DFT results

Task: estimate the MACE-MPA-0 (machine-learned potential) result for ZrAgGe (I4/mmm).
Answer: mean atomic volume 18.7 Å³/atom

Q: What does PBEsol give for BaSeS (Cc)?
A: The mean atomic volume is 30.4 Å³/atom.

Q: What does r2SCAN give for Cd₂Zn₂SiGeS₈ (C2/m)?
A: The mean atomic volume is 19.9 Å³/atom.

Q: What does PET-MAD-S 1.6+D3(BJ) (machine-learned potential) give for W₂MoS₆ (Cm)?
A: The mean atomic volume is 17.8 Å³/atom.

Task: estimate the PBEsol result for SnSi₂GeO₈ (P1).
Answer: mean atomic volume 15.4 Å³/atom

Task: estimate the PBEsol+D3(BJ) result for cubic SrF₂.
Answer: mean atomic volume 15.7 Å³/atom
When SrF2 (Fm-3m) is measured, the volume is 15.54 Å³/atom (diffraction).

Task: estimate the rev-vdW-DF2 result for CdNi2Br6 (C2/m).
Answer: mean atomic volume 25.3 Å³/atom

Q: What does PET-OMAD-S (machine-learned potential) give for D0c Pt₃Al?
A: The mean atomic volume is 14.5 Å³/atom.

Q: What does SevenNet-l3i5 (machine-learned potential) give for thortveitite-type In2Ge2O7 (C2/m)?
A: The mean atomic volume is 13.5 Å³/atom.
Experimentally, In2Ge2O7 (C2/m) has a volume of 12.73 Å³/atom (300 K, diffraction).

Task: estimate the PET-OMat-S (machine-learned potential) result for GaAlNAs (P3m1).
Answer: mean atomic volume 16.5 Å³/atom

Task: estimate the SevenNet-0 (machine-learned potential) result for KLiNb₂O₆ (R3).
Answer: mean atomic volume 13.2 Å³/atom

Q: What does PET-OMAD-S+D3(BJ) (machine-learned potential) give for AlB3P4 (P-43m)?
A: The mean atomic volume is 13.4 Å³/atom.

Q: What does PET-OMat-S (machine-learned potential) give for Cs₂PdF₆ (Fm-3m)?
A: The mean atomic volume is 21.8 Å³/atom.
Experiment gives it a volume of 20.25 Å³/atom (diffraction).

Task: estimate the PBEsol result for NiSi (Pmmn).
Answer: mean atomic volume 11.3 Å³/atom
In the lab, NiSi (Pnma) shows a volume of 12.10 Å³/atom (diffraction).

Q: What does PBEsol give for Li₂FeNi₃O₈ (R-3m) (remark: doubtful)?
A: The mean atomic volume is 9.1 Å³/atom.

Task: estimate the PET-OMat-S (machine-learned potential) result for LiZn3 (P63/mmc).
Answer: mean atomic volume 14.4 Å³/atom

Q: What does MACE-MPA-0 (machine-learned potential) give for Pb2Si2GeC3 (Fmm2)?
A: The mean atomic volume is 16.6 Å³/atom.

Q: What does PBEsol give for Ni (Fm-3m)?
A: The mean atomic volume is 10.4 Å³/atom.
Experiment gives Ni (Fm-3m) a volume of 10.94 Å³/atom (293 K, diffraction).

Q: What does PET-OMat-S+D3(BJ) (machine-learned potential) give for PbF₄ (I4/mmm)?
A: The mean atomic volume is 15.4 Å³/atom.
Experimentally, it has a volume of 14.48 Å³/atom (diffraction).

Task: estimate the PBE result for hexagonal TaSi₂.
Answer: mean atomic volume 14.7 Å³/atom
Measurements on it find a volume of 14.47 Å³/atom (diffraction).

Q: What does SevenNet-l3i5 (machine-learned potential) give for Hf2GeSiO8 (I-4)?
A: The mean atomic volume is 10.2 Å³/atom.

Q: What does PET-OMat-S (machine-learned potential) give for Cd₄Te₃S (P-43m)?
A: The mean atomic volume is 33.6 Å³/atom.

Task: estimate the r2SCAN result for Pb3Sn2Se5 (C2/m).
Answer: mean atomic volume 28.6 Å³/atom

Q: What does MACE-MPA-0 (machine-learned potential) give for Ga₅P₄As (Imm2)?
A: The mean atomic volume is 21.4 Å³/atom.